First-principles data

Task: estimate the PBEsol result for ordered In0.6Ga0.4P0.8Sb0.2 (Cm).
Answer: volume 24.9 Å³/atom

Task: estimate the r2SCAN result for a (010) slab of GdRu2B2 (Fddd) (film 6.7 angstroms in thickness).
Answer: workfunction 4.15 eV

Task: estimate the r2SCAN+rVV10 result for a (010) slab of Na5InO4 (Pmmn) (film 11.4 angstroms in thickness) (remark: doubtful: it includes the strain energy of another functional's geometry).
Answer: specific surface energy 0.88 J m⁻²

Q: What does r2SCAN give for ordered Cs0.5Rb0.5NaSe0.25S0.75 (I4mm)?
A: The ΔEf is -1.29 eV per atom.

Task: estimate the PBEsol result for a (101) slab of Fe3Pt2Pd (P4/mmm) (film 10.4 angstroms in thickness).
Answer: net spin moment 1.67 μB per atom

Task: estimate the r2SCAN result for a (10-10) thin film of Mg3Ir2PdIn3 (≈13-Å-thick layer with the outermost In substituted by Hg, indices in the ordered crystal's lattice basis).
Answer: workfunction 4.16 eV

Task: estimate the LAK result for Pt substituting for In in Pd3In (Pm-3m) (25% Pt).
Answer: near-Fermi-level density of states (DOS, window half-width ≈ 0.4 eV) 0.795 states/eV per atom

Task: estimate the HSE06 result for Cs2GeBr3Cl2I (Cm).
Answer: volume 37.3 Å³/atom

Q: What does PET-OMat-S (machine-learned potential) give for a (110) slab of TaPtAl (F-43m) (film 19.1 angstroms in thickness)?
A: The specific surface energy is 2.21 J m⁻².

Task: estimate the LDA result for N incorporated on the S sublattice (NS) (next to 3 Cu and 1 Ge) in Cu2GeS3 (Imm2) (1 of 15 replaced).
Answer: near-Fermi-level density of states (DOS, window half-width ≈ 0.4 eV) 0.212 states/eV per atom

Task: estimate the r2SCAN result for a (100) thin film of SrCuO2 (approximately 9 Å thick, with Zn on the outermost Cu sites).
Answer: net spin moment 0.01 μB per atom

Q: What does PBEsol give for NbVMo2 (Fm-3m)?
A: The lowest optical phonon frequency at Γ (imaginary shown as negative) is 206.8 cm-1.

Task: estimate the PBEsol result for Ag9Cu9Al16In2 (Cm) (near configuration).
Answer: near-Fermi-level density of states (DOS, window half-width ≈ 0.4 eV) 0.306 states/eV per atom and E(pair) − E(isolated defects) -0.213 eV

Task: estimate the mBEEF result for a (010) slab of CsNa2H3 (Immm) (film 9.5 angstroms in thickness).
Answer: electron affinity (EA) 0.78 eV

Q: What does r2SCAN give for a (110) slab of CsCl-type NpAs (film 9.7 angstroms in thickness)?
A: The near-Fermi-level density of states (DOS, window half-width ≈ 0.2 eV) is 0.959 states/eV per atom, the spin polarization ratio near the Fermi energy is 82.33 % and the maximum spin magnetic moment on a single atom is 3.999 μB.

Q: What does LDA give for As incorporated on the Sb sublattice (AsSb) in Ag3SbSe3 (R-3) (1 of 4 replaced) (remark: doubtful: it includes the strain energy of another functional's geometry)?
A: The substitutional energy is 0.73 eV.

Task: estimate the LDA result for Ba5Ca (P-62m).
Answer: volume 50.6 Å³/atom

Q: What does r2SCAN give for Na4AgCl5 (R-3m)?
A: The average electron effective mass is 0.50 mₑ.

Q: What does PBEsol give for a neutral Y monovacancy (VY) in YCu4Ga (Cmmm) (supercell size: 36 atoms)?
A: The near-Fermi-level density of states (DOS, window half-width ≈ 0.4 eV) is 0.492 states/eV per atom.

Task: estimate the r2SCAN result for Ni substituting for Cu in ZrCuGe (P4/nmm) (1 in 8).
Answer: unit-cell parameter a 3.824 angstrom, c lattice constant 6.651 angstrom, mean dopant–neighbour distance over the 12 closest atoms 2.701 angstrom and change in average atomic volume -0.391 %

Task: estimate the r2SCAN result for a (100) thin film of PdCu3 (approximately 7 Å thick, with Zn on the outermost Cu sites).
Answer: near-Fermi-level density of states (DOS, window half-width ≈ 0.2 eV) 0.445 states/eV per atom

Q: What does r2SCAN give for P incorporated on the O sublattice (PO) in infinite-layer CaCuO2 (1 of 16 replaced)?
A: The unit-cell parameter a is 3.888 angstrom, the c lattice constant is 3.244 angstrom, the mean dopant–neighbour distance over the 2 closest atoms is 2.061 angstrom and the change in average atomic volume is 5.441 %.

Q: What does r2SCAN give for Te incorporated on the S sublattice (TeS) in Sc2SbS (R-3m) (1 of 7 replaced)?
A: The unit-cell parameter a is 3.931 angstrom, the c lattice constant is 19.62 angstrom, the mean dopant–neighbour distance over the 6 closest atoms is 2.910 angstrom and the change in average atomic volume is 2.792 %.

Task: estimate the HSE06 result for Co incorporated on the Li sublattice (CoLi) (site 1 of 2) in Föppl-structure LiO (1 of 36 replaced).
Answer: theoretical largest Eg near the Fermi energy 2.380 eV, theoretical E_LUMO − E_HOMO 2.380 eV, net μ_spin per cell 2 μB and maximum spin magnetic moment on a single atom 1.933 μB
As measured, undoped LiO (P63/mmc) has an optical gap of 3.0 eV (powder, 295 K, UV/Vis diffuse reflectance).